Calculated properties

DFT-PBEsol gives HfTaW (space group Imma) a near-Fermi-level density of states (DOS, window half-width ≈ 0.2 eV) of 1.118 states/eV per atom, a polycrystalline shear modulus in the Voigt-Reuss-Hill approximation of 69.58 GPa, an E$_{Hill}$ of 187.1 GPa, an intraband plasma frequency ω$_{p}$ (isotropic average) of 4.590 eV, a directionally averaged resistivity–mean free path product of 9.609 10⁻¹⁶ Ω m² and a Poisson's ratio from the Hill-averaged bulk and shear moduli of 0.344.
DFT-HSE06 gives Sc$_{3}$Ru$_{2}$Pt (space group P4/mmm, tetragonal) a near-Fermi-level density of states (DOS, window half-width ≈ 0.2 eV) of 0.348 states/eV per atom.
HSE12 predicts that V$_{4}$GaSnC$_{2}$ (space group P-6m2, hexagonal) has a near-Fermi-level density of states (DOS, window half-width ≈ 0.2 eV) of 0.336 states/eV per atom, a polycrystalline shear modulus in the Voigt-Reuss-Hill approximation of 109.1 GPa, an E$_{Hill}$ of 275.3 GPa, a C$_{11}$ of 310.2 GPa, a C$_{12}$ of 81.28 GPa and a C$_{13}$ of 165.9 GPa.
DFT-r2SCAN gives BiO$_{2}$ (space group C2/c, monoclinic) (uniaxial [001] strain of +1%) a V/N of 14.4 Å³ per atom. In experiments on unstrained BiO2 (C2/c), the volume is 13.98 Å³/atom (diffraction).
DFT-r2SCAN gives In2AlBP4 (space group I-42m) a low-frequency dielectric constant of 12.0.
PBEsol+SOC predicts that AuCu$_{3}$ (space group I4/mmm, tetragonal) has a near-Fermi-level density of states (DOS, window half-width ≈ 0.2 eV) of 0.293 states/eV per atom and a mean magnitude of the group velocity on the Fermi surface of 9.891 10⁵ m/s.
DFT (LDA) gives L12 TaAl$_{3}$ a V/N of 15.2 Å³ per atom. In the lab, TaAl3 (I4/mmm) shows a volume of 15.75 Å³/atom (293 K, diffraction).
DFT-PBEsol gives Nb2Ta2CN2 (space group Imm2) a formation energy per atom of -0.97 eV atom⁻¹.
DFT-r2SCAN gives K$_{2}$Li$_{2}$SeTe (space group P4mm, tetragonal) (uniaxial [110] strain of -1.2%) a V/N of 27.0 Å³ per atom.
rVV10 gives ordered HfS$_{0.5}$Se$_{1.5}$ (space group P-1, triclinic) a V/N of 25.7 Å³ per atom.
DFT-HSE06 predicts that AlVO4 (space group F-43m) (+2% biaxial strain in the (001) plane) (remark: without LO-TO splitting) has a highest optical phonon frequency at Γ of 1065 cm^-1.
PET-OMat-S (machine-learned potential) gives SrCa$_{2}$O$_{3}$ (space group P-3m1, trigonal) a polycrystalline shear modulus in the Voigt-Reuss-Hill approximation of 65.21 GPa, an E$_{Hill}$ of 159.4 GPa, a C$_{11}$ of 179.9 GPa, a C$_{12}$ of 54.59 GPa, a C$_{13}$ of 51.31 GPa and a C$_{33}$ of 187.4 GPa.
MACE-MPA-0 (machine-learned potential) predicts that Ir$_{2}$Ni$_{2}$GeSi (space group P4mm, tetragonal) has a formation energy per atom of -0.34 eV atom⁻¹.
DFT-HSE06 predicts that zinc-blende CdS (space group F-43m, cubic) has a calculated energy gap of 2.13 eV. In experiments on it, the band gap is 2.42 eV (sphalerite, 298 K).
DFT-PBEsol predicts that Pd4Au (space group Immm) (+1.5% biaxial strain in the (010) plane) has a V/N of 15.1 Å³ per atom.
HSE06+D3 gives SiF$_{4}$ (space group I-43m, cubic) (P = 2 GPa) a calculated energy gap of 10.32 eV.